First-principles data

| compound | space group | system | experiment | theory | remark | result |
|---|---|---|---|---|---|---|
| YCuSe2 (yttrium copper selenide) | C2/m | - | YCuSe2 (trigonal, P-3): density 5.57 g/cm³ (X-ray) | HSE06 | - | lattice parameter a 14.71 Å; b-axis length 4.083 Å; length of lattice vector c 7.111 Å; volumetric mass density 5.482 g/cm3; average nearest-neighbor distance ⟨d_NN⟩ 2.565 Å; interaxial angle β in the conventional cell 118.3 ° |
| CoPt2Pd2 intermetallic | I4/mmm | pressurized to 15 GPa | - | PBEsol | - | lattice parameter a 2.660 Å; length of lattice vector c 18.70 Å; volumetric mass density 16.61 g/cm3; average nearest-neighbor distance ⟨d_NN⟩ 2.595 Å; minimum first-shell coordination distance d_min of Co 2.551 Å; first-shell Co bond distance (max.) 2.660 Å |
| NbO (niobium oxide) | I-4m2 | - | - | r²SCAN | doubtful | lattice parameter a 2.799 Å; length of lattice vector c 6.436 Å |
| CuMoO4-III | P-1 | - | a = 4.737, b = 4.872, c = 5.864 Å (crystal structure determination, on the paper's own axes) | r²SCAN | - | lattice parameter a 4.733 Å; b-axis length 4.867 Å; length of lattice vector c 5.861 Å; volumetric mass density 5.568 g/cm3; average nearest-neighbor distance ⟨d_NN⟩ 1.838 Å; minimum first-shell coordination distance d_min of Cu 1.938 Å |